Simulation summary

- RhGa in No. 198, biaxially strained by -2% in the (001) plane: PET-MAD-S 1.6 (machine-learned potential) volume 14 Å³ per atom [experiment: unstrained RhGa (Pm-3m): volume 13.55 Å³/atom (diffraction)]
- MnPdNiGa in No. 119, biaxially strained by +2% in the (001) plane: SCAN net magnetic moment 1.1 μB per atom
- Au2AgCu2In in P3m1: DFT-r2SCAN density of states within about 0.2 eV of the Fermi level 0.273 states/eV per atom
- Ti₂RuNi₂Si₅ in No. 107, I4mm ordering, 56% unlike pairs: DFT-PBEsol volume 13 Å³ per atom
- CoAg₂CuIn₂ in No. 156: DFT-PBEsol formation energy 0.1 eV per atom
- Mn₂Fe₂PdPt₅Ni₆ in No. 42: BEEF-vdW (remark: doubtful: it includes the strain energy of another functional's geometry) formation energy -0.2 eV per atom
- ordered In₀.₆Ga₀.₄As₀.₂Sb₀.₈ in No. 160, biaxially strained by -0.5% in the (0001) plane: PET-OMAD-S (machine-learned potential) energy relative to the unstrained cell 0.420 meV/atom, mean in-plane stress, positive in tension -0.442 GPa
- YRh3B2 in P6/mmm: RPA@r2SCAN formation energy -0.7 eV per atom
- Li₃AsO₄ in No. 218, biaxially strained by +3% in the (001) plane: PBE0-1/3 onset of strong absorption (10 per μm) 8.240 eV, reflectance at 589 nm 5.201 %, refractive index at 589 nm 1.591, extinction coefficient at 589 nm 0.000, refractive index at 193 nm 1.738, extinction coefficient at 193 nm 0.000
- BaTiP₂ in No. 63, using the BaTiAs₂ cell parameters: HSE12 calculated band gap 0.0 eV
- TaMoS₂Te₂ in No. 156: DFT (LDA) (remark: doubtful: it includes the strain energy of another functional's geometry) formation energy -0.6 eV per atom
- ordered Cd₀.₅Zn₀.₅S₀.₂₅Te₀.₇₅ in No. 160: DFT-PBEsol volume 29 Å³ per atom
- SnH₄ in No. 15: HSE06+D3(BJ) calculated smallest direct gap 6.441 eV
- NbWMo₂ in No. 225: mBEEF formation energy -0.1 eV per atom
- ZrTi3Se12 in Cm, -1% uniaxial strain along [100]: rev-vdW-DF2 calculated band gap 0.0 eV
- AgGaSe₂ in No. 72: r2SCAN+D4 hole mass (harmonic mean over directions) 0.901 m_e
- Rb₄HfS₄ in No. 121, P = 2 GPa: DFT (LDA) volume 33 Å³ per atom
- Sc₂In₂Al₃N₇ in No. 8, uniaxial strain ε = -2.4% along [010]: CHGNet 0.3.0+D3(BJ) (machine-learned potential) energy relative to the unstrained cell 2.893 meV/atom, uniaxial stress, positive in tension -4.593 GPa
- ordered Si₀.₅Ge₀.₅S₂ in No. 82: DFT-PBEsol volume 23 Å³ per atom
- Ta₄FeP in No. 124, biaxially strained by -1.2% in the (001) plane: SCAN calculated band gap 0.0 eV
- BaSr₂Hg₄ in No. 71: PET-OMat-S (machine-learned potential) volume 35 Å³ per atom
- LiBi3O8 in C2/m: DFT-r2SCAN mean distance from the Bi site to its first shell of neighbours 2.066 Å
- InTlF₆ in No. 148: SevenNet-0 (machine-learned potential) volume 17 Å³ per atom
- C3Cl3N3 in C2/c, at 8 GPa: DFT (LDA) mean electron effective mass 2.30 electron masses
- Nb₄Mo₈IrRh₃ in No. 8, biaxially strained by +1.5% in the (001) plane: DFT-PBEsol density of states within about 0.4 eV of the Fermi level 1.111 states/eV per atom, energy relative to the unstrained cell 11.30 meV/atom, mean in-plane stress, positive in tension 7.536 GPa
- Cd₂GaBiO₆ in No. 146: MACE-MPA-0 (machine-learned potential) elastic constant C44 46.22 GPa, Poisson's ratio (Hill average) 0.337, longitudinal speed of sound in a polycrystal 5.114 km/s, transverse speed of sound in a polycrystal 2.535 km/s, elastic Debye temperature 362.1 K
- Pt₃Cu₂ in No. 166: DFT-PBEsol formation energy -0.1 eV per atom
- ordered Ba₀.₈Ca₀.₂Te in No. 166: DFT-r2SCAN volume 42 Å³ per atom
- Y₃Sc₂In₂N₇ in No. 139: PET-OMat-S+D3(BJ) (machine-learned potential) elastic constant C44 108.0 GPa, Poisson's ratio (Hill average) 0.225, longitudinal speed of sound in a polycrystal 7.194 km/s, transverse speed of sound in a polycrystal 4.284 km/s, elastic Debye temperature 598.9 K
- C₂H₆Hg₂O₆S₂ in No. 15, P = 3 GPa: DFT (LDA) mean electron effective mass 0.60 electron masses
- HfPd2NiGe2 in P-4m2: DFT-PBEsol lattice constant a 3.785 Å, lattice constant c 6.626 Å, density 10.41 g/cm³, mean distance to the nearest neighbour 2.587 Å
- Cu₂SiS₄ in No. 121: SOGGA calculated band gap 0.0 eV